MACE-MPA-0 (machine-learned potential) run on Ir1 Mo1 Ta1 W1 (F-43m) finished: volume per atom = 16.0 Å^3/atom
PET-OMat-S (machine-learned potential) run on cubic dilithium sulfide finished: volume per atom = 15.4 Å^3/atom; vs experimental value: volume 15.62 Å³/atom (diffraction)
DFT (PBEsol) run on Al1 In2 N4 Sc1 (R-3m) finished: CBM effective mass = 0.48 m_e
optB88-vdW run on TiAu2Al (Fm-3m), on the lattice of TiCu2Al finished: DOS within ~0.2 eV of EF = 0.485 states/eV per atom, mean magnitude of the group velocity on the Fermi surface = 5.052 10⁵ m/s